First-principles data

Formula, Symmetry, System, Functional, Remark, Theoretical energy gap [eV], experiment
Hf₂V₃N₅, #187, in the Nb₂V₃N₅ lattice, HSE06, -, 0.0, -
Mg2Zn6S5Se3, P3m1, -, HSE06, -, 2.7, -
Ga₄Al₃P₄As₃, #44, -, HSE06, -, 1.8, -
InBPAs, #160, -, WC, -, 0.0, -
Hf3TaC2N2, R-3m, -, r2SCAN, -, 0.0, -
AgGaP2Se6, P-31c, "+1% biaxial strain in the (0001) plane, other dimensions held", HSE06+D3, -, 1.4, "unstrained AgGaP2Se6 (β, trigonal): band gap 1.91 eV"
NbCo₂, #194, +1.6% equibiaxial strain in (0001), HSE06, -, 0.0, "unstrained NbCo2 (MgCu2 type, Fd-3m): band gap 0 eV (a metal, no gap)"
CSe₂, #167, -, r2SCAN0, -, 3.7, -
KAg₂AuS₂, #15, -, MS-B86bl, -, 1.7, -
HfZr₂S₃Se₃, #146, [112̄0] axis strained uniaxially by -1.5%, HSE06+D3(BJ), -, 1.2, -
Li₂MnCl₄, #121, +2.4% equibiaxial strain in (001), LDA, -, 2.3, -
TlSnSbBr6, P312, "-3.6% biaxial strain in the (0001) plane, other dimensions held", DD-r2SCANH, -, 2.9, -
Xe, #229, -, MN15, -, 7.8, Xe (Fm-3m): band gap 9.33 eV (limit of the j=3/2 exciton series)
Sc₃RuCoAl₃Ga, #6, "Pm-type order, 33% pairs of dissimilar atoms", r2SCAN, -, 0.0, -
CsK₂AsO₄, #121, -, LDA, -, 3.3, -
ordered LaHg₃Si₀.₅Ge₀.₅, #38, -, HISS, -, 0.0, -
MgMn₃Hg₂Te₆, #5, in the MgCd₃Hg₂Te₆ lattice, r2SCAN, -, 0.7, -
Heusler MnCo₂Ge, -, -1.6% equibiaxial strain in (001), HSE06, -, 0.0, "unstrained MnCo2Ge (L21 Heusler, Fm-3m): band gap 0 eV (metallic, no gap)"
orthorhombic GeSe, -, P = 2 GPa, rev-vdW-DF2, -, 0.4, "GeSe (Pnma) at ambient pressure: band gap 1.0 eV (single crystal, optical absorption)"
CdSe, P42/mnm, "+4.5% biaxial strain in the (100) plane, other dimensions held", HSE06, -, 1.3, unstrained CdSe (P63mc): band gap 1.7 eV (300 K)
Ba₂GaFe₃O₈, #143, -, HISS, not the ground state, 4.0, -
Sr₂TeSe₂, #139, P = 3 GPa, M08-HX, -, 3.9, -
InSbS₂, #160, -, r2SCAN50, -, 2.3, -
orthorhombic LaTiO₃, -, "under uniaxial strain of +1.6% in the [001] direction, other dimensions fixed", PBEsol, -, 0.0, "unstrained LaTiO3 (Pnma): band gap 0.2 eV (300 K, optical conductivity)"
BeMg2SSe2, Imm2, -, HSE06, -, 3.8, -
C20H10N4S2, P-1, at 1 GPa, r2SCAN+rVV10, -, 0.7, -
MnPt6In, P4/mmm, -, MS2, -, 0.0, -
Ba₂PbUO₆, #225, -, optB88-vdW+U, -, 2.2, -
MgZn₂WN₄, #121, -, WC, -, 2.2, -
Cu₃AgTiTe₄, #23, -2.4% equibiaxial strain in (001), r2SCAN, -, 1.0, -
ordered Ga₀.₅Al₀.₅P₀.₅As₀.₅, #25, P = 6 GPa, HSE06, -, 1.8, -
PdGa₂F₈, #12, -, HSE06, "doubtful: a missing or small moment may come from starting with too little spin, or none", 2.8, -